Calculated properties

| Crystal | Symmetry | Case | experiment | Method | Remark | Result |
|---|---|---|---|---|---|---|
| orthorhombic CoWP | Pnma, orthorhombic | shear strain of +1.8% between the [001] and [100] directions | - | DFT-PBEsol | - | average nearest-neighbor distance 2.236 Å; shortest center-to-vertex distance in the Co coordination polyhedron 2.166 Å; longest Co–X distance (X = first-shell neighbor) 2.316 Å |
| hexagonal SbNbC2 | P6_3mc, hexagonal | at 1 GPa | - | HSE06@PBE | - | theoretical bandgap 0.7 eV |
| tetragonal Pt2CuIn | P4/mmm, tetragonal | - | - | TPSS | doubtful: it includes the strain energy of another functional's geometry | heat of formation -0.4 eV/atom |
| orthorhombic AsSbSeTe2 | Imm2, orthorhombic | - | - | MACE-MPA-0 (machine-learned potential) | - | lowest ω_opt(Γ) (< 0 if imaginary) -73.49 cm-1 |
| monoclinic TaNbO5 | P2/m, monoclinic | biaxially strained by -1.2% in the (001) plane | - | DFT-PBEsol | - | strain-induced change in total energy 1.370 meV per atom; avg. in-plane stress (+ = tension) -0.761 GPa |
| monoclinic GeSiN2O | P2_1, monoclinic | biaxially strained by -1.5% in the (010) plane | - | MACE-MPA-0 (machine-learned potential) | - | volume 13 Å^3/atom |
| rhombohedral Hf3Si3N8 | R3, rhombohedral | - | - | DFT-PBE | doubtful: it includes the strain energy of another functional's geometry | heat of formation -1.3 eV/atom |
| 3C-SiC | - | - | volume 10.35 Å³/atom (diffraction) | DFT (LDA) | - | volume 10 Å^3/atom |
| tetragonal K2PtH4 | I4/mmm, tetragonal | ε_[100] = -0.8%, uniaxial | - | DFT-PBEsol | - | lowest ω_opt(Γ) (< 0 if imaginary) 94.36 cm-1; average high-frequency dielectric constant 2.967; mean long-wavelength refractive index 1.722 |
| orthorhombic TiSi | Cmmm, orthorhombic | ε_[100] = +2%, uniaxial | - | DFT (LDA) | - | density of states within about 0.2 eV of the Fermi energy 0.512 states/eV per atom; axial stress under uniaxial loading (tensile positive) 2.410 GPa |
| orthorhombic ordered Ta0.5Nb0.5As0.5P0.5 | Imm2, orthorhombic | biaxially strained by +3% in the (010) plane | - | DFT-PBEsol | - | strain-induced change in total energy 23.73 meV per atom; avg. in-plane stress (+ = tension) 7.710 GPa; average vF 3.313 10⁵ m/s |
| GaAlBi2 | P3m1 | on the lattice of GaAlSb2 | - | DFT (r2SCAN) | - | bulk modulus 67 GPa |
| orthorhombic TaTiSi2 | Cmmm, orthorhombic | biaxially strained by -0.8% in the (010) plane | - | DFT (LDA) | - | cell parameter a 3.482 Å; cell parameter along the b axis 4.481 Å; lattice constant c 7.385 Å; theoretical density 8.213 g cm⁻³; average nearest-neighbor distance 2.518 Å; shortest center-to-vertex distance in the Si coordination polyhedron 2.497 Å |
| scheelite-type HfSiO4 | I41/a | - | HfSiO4 (I41/amd): formation enthalpy -2050 kJ/mol, or -3.542 eV/atom (powder, 298 K, drop solution calorimetry) | RPBE | doubtful: it includes the strain energy of another functional's geometry | heat of formation -2.9 eV/atom |
| InGaAlP3 | Imm2 | +1% biaxial strain in the (001) plane | - | DFT-PBEsol | - | reciprocal of the direction-averaged inverse hole effective mass 0.230 m₀; strain-induced change in total energy 1.477 meV per atom; avg. in-plane stress (+ = tension) 1.119 GPa |
| trigonal ordered In0.25Ga0.75N | P3m1, trigonal | biaxially strained by -0.5% in the (0001) plane | - | DFT-PBE | - | lattice strain perpendicular to the (0001) planes 0.253 % |
| monoclinic ordered W0.5Mo0.5SSe | Cm, monoclinic | - | W0.5Mo0.5SSe (alloy, P63/mmc): optical gap 1.74 eV (nanostructure, UV-Vis absorbance) | GW (G₀W₀@PBE) | - | theoretical bandgap 1.2 eV |
| monoclinic Pt5CoSi2Ge | Pm, monoclinic | - | - | DFT (r2SCAN) | - | theoretical bandgap 0.0 eV |
| fcc Ti | - | biaxially strained by -1.5% in the (110) plane | - | DFT-PBE | - | density of states within about 0.2 eV of the Fermi energy 1.691 states/eV per atom; average vF 3.435 10⁵ m/s; strain-induced change in total energy 5.385 meV per atom; avg. in-plane stress (+ = tension) -2.692 GPa |
| WSeTe | - | freestanding sheet, biaxial strain ε∥ = +1.2% | - | PBEsol+SOC | - | ionisation energy 4.7 eV |
| tetragonal Sr2RuSnO6 | P4/mmm, tetragonal | at 8 GPa | - | DFT-PBE | not the ground state; doubtful | electron spin polarization in an energy window around EF -4.30 %; highest spin magnetic moment among all atomic sites 1.180 μ_B |
| orthorhombic V2GeO | Cmmm, orthorhombic | - | - | DFT-PBE | - | density of states within about 0.2 eV of the Fermi energy 0.719 states/eV per atom |
| KLiS2 | P63/mmc | - | - | hybrid DFT (HSE06) | - | theoretical minimum direct band gap 1.964 eV |
| KCa4AsO3 | P-6m2 | - | - | DFT (r2SCAN) | - | heat of formation -2.1 eV/atom |
| cubic Cs2ScInF6 | Fm-3m, cubic | - | - | hybrid DFT (HSE06) | - | theoretical bandgap 5.2 eV |
| β-Cu2HgI4 | I-42m, tetragonal | - | volume 32.45 Å³/atom (diffraction) | DFT (LDA) | - | volume 29 Å^3/atom |
| tetragonal Sr2TiMnO6 | P4/mmm, tetragonal | - | - | DFT (r2SCAN) | not the ground state; doubtful | density of states within about 0.2 eV of the Fermi energy 0.044 states/eV per atom; electron spin polarization in an energy window around EF -35.39 % |
| InSb-IV | Cmcm, orthorhombic | ε_[001] = -0.8%, uniaxial | unstrained InSb (F-43m): volume 33.98 Å³/atom (diffraction) | DFT-PBEsol | - | volume 27 Å^3/atom |
| orthorhombic ordered WGe0.25Si1.75 | Amm2, orthorhombic | at 8 GPa | - | DFT (r2SCAN) | - | longest Si–X distance (X = first-shell neighbor) 2.633 Å; volume change -3.224 % |
| C | - | freestanding sheet, biaxial strain ε∥ = +2.4% | - | PW91 | - | E_vac − EF 4.5 eV |
| monoclinic ordered Ta0.2Nb0.8N | C2/m, monoclinic | - | - | revTPSS | - | density of states within about 0.2 eV of the Fermi energy 0.367 states/eV per atom |
| trigonal Hg2MgTe3 | P3m1, trigonal | - | - | DFT-PBEsol | - | heat of formation -0.4 eV/atom |